At the PBE level, Tl2Y2S3O [Pm] (+1% biaxial strain in the (001) plane) shows a volume of 25.5 Å³/atom.
According to PET-OMat-S (machine-learned potential), Ni₂HfTiO₆ [#146] has a volume of 10.9 Å³/atom.
According to PBEsol, LaPb2NbO6 [P4/mmm] has a volume of 16.3 Å³/atom.
At the PBEsol level, TaNb₃N₄ [#187] (-0.75% uniaxial strain along [0001]) shows a volume of 10.6 Å³/atom.
At the PBE level, Na₂WO₄ (sodium tungstate) [#227] (at 20 GPa) shows a volume of 11.4 Å³/atom. In the lab, Na2WO4 (Fd-3m) at ambient pressure shows a volume of 13.59 Å³/atom (298 K, diffraction).
At the PBEsol level, Fe₂Ru₃Ni₃ [#47] shows a volume of 11.7 Å³/atom.
At the r2SCAN level, CoVSi2 [P4/mmm] shows a volume of 11.5 Å³/atom.
At the EAM (force field) level, AlW [#156] shows a volume of 17.4 Å³/atom.
At the MACE-MPA-0 (machine-learned potential) level, IrNi₇Ge₂Si₆ [#6] (+2% biaxial strain in the (001) plane) shows a volume of 13.0 Å³/atom.
At the PET-MAD-S 1.6 (machine-learned potential) level, V₃Pt [#223] shows a volume of 13.7 Å³/atom. In the lab, it shows a volume of 13.89 Å³/atom (diffraction).
According to LDA, MoWO₆ [#123] (+1% biaxial strain in the (001) plane) has a volume of 13.7 Å³/atom.
According to PET-MAD-S 1.6+D3(BJ) (machine-learned potential), Sb₄Se₃Te₃ [#31] (+1% biaxial strain in the (010) plane) has a volume of 30.8 Å³/atom.
At the PET-MAD-S 1.6 (machine-learned potential) level, PtZn [#194] shows a volume of 16.5 Å³/atom. In experiments on PtZn (P4/mmm), the volume is 14.40 Å³/atom (diffraction).
According to PBEsol, YInN₂ [#141] has a volume of 13.5 Å³/atom.
At the PET-OMat-S (machine-learned potential) level, Ga3Sb2As [Imm2] shows a volume of 27.8 Å³/atom.
According to PET-OMAD-S (machine-learned potential), ZrTiSi₂ [#187] has a volume of 17.5 Å³/atom.